DFT results

Calculations on B2 IrAl (space group Pm3̄m, #221) with DFT (PBEsol) yield a volume of 13 Å³/atom.

Calculations on Mg₂Pt₂AlGa (space group P6̄m2, #187) (1 + 1 superlattice) with BEEF-vdW yield a volume of 17 Å³/atom.

Calculations on TaMo₄ (space group I4/m, #87) with r2SCAN meta-GGA yield a volume of 16 Å³/atom.

Calculations on Zr₆Al₂BC (space group Fm3̄m, #225) (1 + 1 superlattice) with DFT (PBEsol) yield a volume of 19 Å³/atom.

Calculations on Cs₂BiSbS₄ (space group R3m, #160) (2 + 2 superlattice) with HSE06 hybrid DFT yield a volume of 30 Å³/atom.

With vdW-DF3-opt1, we obtain for Ge (space group P4₃2₁2, #96) a volume of 21 Å³/atom. As measured, it has a volume of 20.45 Å³/atom (diffraction).

With PET-OMat-S (machine-learned potential), we obtain for Zr₂Ti₂Mn₃Rh (space group P4mm, #99) (2 + 2 superlattice) (remark: doubtful: it relaxed to a cell whose proportions differ from the given one's by over 8%) a volume of 15 Å³/atom.

Calculations on Mg₄Ru₂CuAg (space group P4/mmm, #123) (3 + 3 superlattice) with DFT (PBEsol) yield a volume of 15 Å³/atom.